Simulation summary

Formula & Symmetry & Case & experiment & Theory & Remark & Result \\
\hline
Ir$_2$AgAuSn$_8$ & I4/mmm & shear strain of +2.25% between the [001] and [100] directions & - & PBEsol & - & minimum optical phonon frequency ω$_{min}$ at the Γ point (imaginary modes negative) 57.14 cm-1 \\
Au$_3$Rh & Pm-3m & - & - & HSE06 & - & mean magnitude of the group velocity on the Fermi surface 5.300 10⁵ m/s \\
Co$_6$CuRuAl$_4$ & I4mm & - & - & PET-OMat-S (machine-learned potential) & - & Debye temperature Θ$_D$ from the average sound velocity 453.4 K \\
TiCoSi & P-62m & +2.4% uniaxial strain along [11-20], other dimensions held & - & PBEsol & - & minimum optical phonon frequency ω$_{min}$ at the Γ point (imaginary modes negative) 92.02 cm-1 \\
Y2Au2In & Cmmm & - & - & optPBE-vdW & - & V/N 24.1 Å³ per atom \\
RhCuAl$_2$ & P4/mmm & - & - & HSE03 & without LO-TO splitting & highest Γ-point phonon frequency 325 cm-1 \\
SrPbC$_4$N$_4$S$_4$ & C2 & at the lattice parameters of BaPbC$_4$N$_4$S$_4$ & - & r2SCAN & - & theoretical energy band gap 3.20 eV \\
tetragonal thallium indium ditelluride & - & - & - & r2SCAN & - & minimum optical phonon frequency ω$_{min}$ at the Γ point (imaginary modes negative) 15.15 cm-1 \\
Sc2Se2O6ClF & Pm & - & - & r2SCAN+D3(BJ) & - & average ε$_∞$ 3.201; mean long-wavelength refractive index 1.789 \\
Nd$_3$SiN & Pm-3m & - & - & MACE-MPA-0 (machine-learned potential) & - & E$_f$ -0.80 eV per atom \\
SrBa$_2$Zn$_2$Ga$_2$ & R-3m & - & - & PBEsol & - & V/N 32.0 Å³ per atom \\
cadmium gallate (CdGa$_2$O$_4$) & P-42m & - & CdGa2O4 (Fd-3m): band gap 3.5 eV (powder, diffuse reflectance) & HSE06 & - & theoretical energy band gap 3.14 eV \\
pyrophyllite dehydroxylate (Al$_2$Si$_4$O$_{11}$) & - & (001) in-plane biaxial strain of +0.75% & unstrained Al2Si4O11 (P-1): volume 13.02 Å³/atom (diffraction) & SevenNet-0+D3(BJ) (machine-learned potential) & - & V/N 13.3 Å³ per atom \\
K$_2$PbSnSb$_2$ & P3m1 & - & - & PBEsol & - & V/N 36.5 Å³ per atom \\
CdHg3Te4 & I-42m & - & - & HSE06 & - & theoretical energy band gap 0.30 eV \\
KAuI2 & P63/mmc & - & - & HISS+SOC & - & Debye temperature Θ$_D$ from the average sound velocity 52.22 K \\
TiCuIn & P6$_3$/mmc & - & - & PBEsol & - & intrinsic resistivity at 300 K 33.4 μΩ cm \\
Ta$_2$V$_2$CN$_3$ & Pm & - & - & MACE-MPA-0 (machine-learned potential) & - & isotropic shear modulus μ (Hill approximation) 112.2 GPa; Young's modulus (Voigt–Reuss–Hill average) 299.6 GPa; Poisson's ratio (Voigt–Reuss–Hill average) 0.335; polycrystalline longitudinal sound velocity 6.500 km/s; transverse sound velocity v$_t$ of the polycrystalline aggregate 3.241 km/s; Debye temperature Θ$_D$ from the average sound velocity 501.5 K \\
KGdTe$_2$ & R-3m & - & - & TASK & - & highest spin moment of any atom 6.785 μ_B \\
YSbSe$_4$ & P-1 & at 0.5 GPa & - & HSE06+D3(BJ) & - & theoretical energy band gap 1.42 eV \\
Mg3HgTe4 & P-43m & - & - & r2SCAN & without LO-TO splitting & highest Γ-point phonon frequency 266 cm-1 \\
VN$_2$S$_6$ & R3 & - & - & r2SCAN+D3(BJ) & - & V/N 17.2 Å³ per atom \\
TaPt & R-3m & - & - & PBEsol & - & E$_f$ -0.37 eV per atom \\
LuZr3 & P4/mmm & - & - & PET-OMat-S (machine-learned potential) & - & bulk modulus K 68 GPa \\